DFT results

| Formula | Space group | Case | Method | Remark | Result | observed |
|---|---|---|---|---|---|---|
| Na2PtS2 | Cmc21 | - | r2SCAN | - | E_above_hull 0.0 meV atom⁻¹; cohesive energy 3.78 eV per atom; mass density 5.06 g/cm^3; ΔH_f (incl. SOC) -1.021 eV per atom | - |
| Ag2Cu3F8 | C2/m | - | r²SCAN and HSE06 | - | frequency of the strongest IR mode 387 cm-1; I_IR of the strongest band 493 km/mol; total intensity of the IR-active modes 2252 km/mol; largest ω_LO among the polar modes 528 cm-1 | - |
| LaAlTe3 | C2/m | at 600 K | r²SCAN+rVV10 | - | 50% quantile of the κ_L-weighted phonon frequency distribution 30 cm-1; 90% quantile of the κ_L-weighted phonon frequency distribution 91 cm-1 | - |
| bixbyite indium sesquioxide | Ia-3 | In 3d5/2 | HSE06 | - | binding energy E_B (E_VBM = 0) 439.17 eV | - |
| CeB2C | R-3m | - | r2SCAN | - | net spin moment 0.00 μ_B/atom | - |
| quartz (silicon dioxide) | P3221 | free carriers (electrons) | HSE06 with spin–orbit coupling | - | Seebeck coefficient at 600 K and a carrier concentration of 1e+18 cm⁻³ -493 uV/K; Seebeck coefficient at 600 K and a carrier concentration of 1e+19 cm⁻³ -297 uV/K; Seebeck coefficient at 600 K and a carrier concentration of 1e+20 cm⁻³ -123 uV/K | - |
| Ni2InSbO6 | R3 | - | r²SCAN+U | without LO-TO splitting | top zone-centre optical mode 689 cm-1 | highest zone-centre phonon 702 cm⁻¹ (single crystal, 300 K, polarized Raman scattering) |
| WMo2Te4Se2 | P3m1 | - | HSE06 | - | high-frequency dielectric constant 13.2; refractive index (RI) 3.63; n_max − n_min 1.571; sub-gap reflectivity R 0.322; electronic polarizability volume 42.4 Å³ per formula unit | - |
| sodium trithiophosphate | Cmc21 | - | r2SCAN | - | index of refraction for a-polarized light 1.874; refractive index for polarisation parallel to the b-axis 1.858; index of refraction for c-polarized light 1.710 | - |
| MgInGaSe4 | I-4 | - | r²SCAN+rVV10 | - | mean atomic volume 26.9 Å³/atom | - |
| Sr5Al9 | R-3m | - | r2SCAN | - | plasma frequency 3.2 eV; root-mean-square Fermi velocity 0.50 ×10⁶ m/s; electron–phonon coupling-weighted log-average phonon energy ħω_log 20 meV; coupling-weighted RMS phonon energy 23 meV; product λ⟨ω²⟩ of electron-phonon coupling strength and mean-square phonon energy 180 meV²; phonon energy at which the cumulative electron-phonon coupling λ(ω) reaches half its total 22 meV | - |
| LaGaOS2 | Pbcm | - | r2SCAN | without LO-TO splitting | top zone-centre optical mode 697 cm-1 | - |